tetragonal ordered Hg₀.₈Mg₀.₂Se₀.₂Te₀.₈ in I4̄, #82, +1.5% uniaxial strain along [110] by MACE-MPA-0 (machine-learned potential) → energy difference ΔE with respect to the unstrained lattice 0.749 meV per atom, σ (uniaxial, tension positive) 0.461 GPa
Sn2HfS6 in P-3m1, -3% biaxial strain in the (0001) plane by r²SCAN+D3(BJ) → hole effective mass (harmonic mean over directions) 0.388 m_0, energy difference ΔE with respect to the unstrained lattice 23.86 meV per atom, half-trace of the in-plane stress tensor (compression negative) -5.810 GPa
orthorhombic TiTa in Cmmm, #65, +3% biaxial strain in the (001) plane by SevenNet-0 (machine-learned potential) (remark: without LO-TO splitting) → ω_max(Γ) 145 1/cm
TaSe₂, two-dimensional crystal, +2% uniaxial strain in its plane, at right angles to a shortest lattice vector by PBE → DOS within ~0.2 eV of EF 0.804 states/eV per atom, energy difference ΔE with respect to the unstrained lattice 3.685 meV per atom, uniaxial membrane stress (negative in compression) 1.749 N/m
CaZr4O8 in R-3m by PBEsol → heat of formation -3.1 eV per atom
MgZnPI in P3m1, at 2 GPa by PBEsol → electron band mass 0.19 m_0
SnZnSe2 in R-3m by rev-vdW-DF2 → ρ 5.172 g/cm^3, average nearest-neighbor distance 2.610 angstrom, unit-cell parameter a 4.013 angstrom, unit cell dimension c 47.25 angstrom, average distance from the Se site to the atoms in its nearest-neighbour shell 3.075 angstrom
Ba2BiTaO6 in Amm2, started as Amm2 by LDA → calculated band-gap energy 0.5 eV; vs expt.: Ba2BiTaO6 (R-3): band gap = 3.2 eV (film, 40 nm, optical absorption)